Calculations on Co2Ir (space group P-6m2) (on the lattice of Ru2Ir) with DFT-PBEsol (remark: without LO-TO splitting) yield a highest Γ-point phonon frequency of 194 cm-1.

Calculations on SrLaO4 (space group Cm) (+0.75% biaxial strain in the (100) plane) with PET-OMat-S (machine-learned potential) (remark: without LO-TO splitting) yield a highest Γ-point phonon frequency of 1028 cm-1.

Calculations on Zn2SiO4 (space group P-3m1) with rigid-ion Morse (force field) (remark: without LO-TO splitting) yield a highest Γ-point phonon frequency of 897 cm-1.

With DFT-r2SCAN, we obtain for magnesium selenide (space group P21/m, #11) (under 1.5 GPa) (remark: without LO-TO splitting) a highest Γ-point phonon frequency of 369 cm-1.

Calculations on Au2CrO2 (space group P-3m1) (-1% biaxial strain in the (0001) plane) with DFT-r2SCAN (remark: without LO-TO splitting) yield a highest Γ-point phonon frequency of 581 cm-1.

Calculations on CoPt2Ni (space group P2/m, #10) (+2.4% (001) biaxial strain, out-of-plane dimension fixed) with DFT-r2SCAN (remark: without LO-TO splitting) yield a highest Γ-point phonon frequency of 222 cm-1.

With DFT-HSE06, we obtain for orthorhombic cadmium stannate (remark: without LO-TO splitting) a highest Γ-point phonon frequency of 624 cm-1.

Calculations on α′-Ag3In (space group Pm-3m) (+1.12% shear strain between [001] and [110]) with DFT-HSE06 (remark: without LO-TO splitting) yield a highest Γ-point phonon frequency of 145 cm-1.

Calculations on LaNi2PC (space group Cmcm, #63) with DFT-PBEsol (remark: without LO-TO splitting) yield a highest Γ-point phonon frequency of 678 cm-1.

Calculations on SrIrRhS6 (space group P312, #149) with MACE-MPA-0 (machine-learned potential) (remark: without LO-TO splitting) yield a highest Γ-point phonon frequency of 312 cm-1.

With DFT-PBEsol, we obtain for KIn2Cu3P2 (space group R-3m, #166) (remark: without LO-TO splitting) a highest Γ-point phonon frequency of 353 cm-1.

Calculations on Ge8SiC (space group Imm2) with PET-OMAD-S (machine-learned potential) (remark: without LO-TO splitting) yield a highest Γ-point phonon frequency of 499 cm-1.

With DFT-PBEsol, we obtain for ordered CdS0.2Te0.8 (space group Imm2, #44) (remark: without LO-TO splitting) a highest Γ-point phonon frequency of 260 cm-1.

Calculations on Be3ZnSe3Te (space group Pm) with DFT-r2SCAN (remark: without LO-TO splitting) yield a highest Γ-point phonon frequency of 509 cm-1.

With DFT-r2SCAN, we obtain for Sc2VMoGa2 (space group P-4m2, #115) (remark: without LO-TO splitting) a highest Γ-point phonon frequency of 271 cm-1.

Calculations on magnesium orthogermanate (space group Imma, #74) (uniaxial [001] strain of +1%) with rigid-ion Morse (force field) (remark: without LO-TO splitting) yield a highest Γ-point phonon frequency of 885 cm-1. Experimentally, unstrained Mg2GeO4 (Fd-3m) has a highest zone-centre phonon of 777 cm⁻¹ (powder, Raman).